Calculated properties

We ran DFT-PBEsol on LiMg2Mn3O8 (R3m) (-3.6% (0001) biaxial strain, out-of-plane dimension fixed) (remark: doubtful: the average over energy may be far from the value at the Fermi level itself, and can even change the other way) and found that its electron spin polarization in an energy window around EF is -98.37 %.
When Zn2Bi (I4_1/amd) is calculated with DFT (LDA), the electronic DOS in a window of about ±0.2 eV centered on the Fermi energy is 0.436 states/eV per atom.
When NaAuTe (P6_3/mmc) (-1% [0001] uniaxial strain) is calculated with MACE-MPA-0 (machine-learned potential), the atomic volume is 27.8 A^3/atom. Measurements on unstrained NaAuTe (P63/mmc) find a volume of 25.54 Å³/atom (diffraction).
When Ga4Al3As7 (R3m) (R3m configuration, 14% heteroatomic pairs) is calculated with LAK, the electron band mass is 0.14 mₑ.
We ran MACE-MPA-0 (machine-learned potential) on Ba3LaTaAl3O12 (Amm2) and found that its bulk elastic modulus is 147 GPa.
When ZrPtS4 (P2/m) is calculated with PET-MAD-S 1.6+D3(BJ) (machine-learned potential), the polycrystalline shear modulus in the Voigt-Reuss-Hill approximation is 24.51 GPa, the Young's modulus E in the Hill approximation is 60.54 GPa and the ν_VRH is 0.235.
We ran r2SCAN+D3(BJ) on trigonal Te (P3221) and found that its atomic volume is 33.8 A^3/atom. Measurements on it find a volume of 33.99 Å³/atom (diffraction).
We ran PBEsol+D3(BJ) on InGaSeTe (R3m) and found that its lowest optical phonon frequency at Γ (imaginary shown as negative) is 44.19 cm-1.
We ran DFT-PBEsol on V4CP2 (P-62m) (-4.5% uniaxial strain along [11-20]) and found that its electronic DOS in a window of about ±0.4 eV centered on the Fermi energy is 0.616 states/eV per atom.
When Ga5AlP6 (Pm) is calculated with DFT (LDA) (remark: doubtful: it includes the strain energy of another functional's geometry), the E_form is -0.42 eV/atom.
When HfSiW2O10 (Pmm2) is calculated with PET-OMat-S (machine-learned potential), the lowest optical phonon frequency at Γ (imaginary shown as negative) is -454.0 cm-1.
When Mg3Zn5O8 (Pm) (Pm configuration, 54% heteroatomic pairs) is calculated with rigid-ion Morse (force field), the atomic volume is 11.8 A^3/atom.
When rocksalt BaTe (Fm-3m) is calculated with DFT (LDA) (remark: without LO-TO splitting), the highest phonon wavenumber at q = 0 (without LO–TO splitting) is 100 cm-1.
When WMo3Se3S3Te2 (Pm) (+1.5% biaxial strain in the (001) plane) is calculated with PBE+D3(BJ), the unit-cell parameter a is 5.735 angstrom, the b lattice parameter is 3.332 angstrom, the cell parameter along the c axis is 12.83 angstrom, the mass density is 7.178 g/cm3, the mean nearest-neighbour (NN) spacing is 2.493 angstrom and the minimum distance from Mo to its nearest neighbors is 2.411 angstrom.
When t-HfO2 (at p = 8 GPa) is calculated with HSE06@PBE, the theoretical E_gap is 6.39 eV. As measured, HfO2 (amorphous) at ambient pressure has a band gap of 5.7 eV (electron energy loss spectroscopy).
We ran PET-MAD-S 1.6 (machine-learned potential) on SnAlS2F (P4/mmm) and found that its bulk elastic modulus is 97 GPa.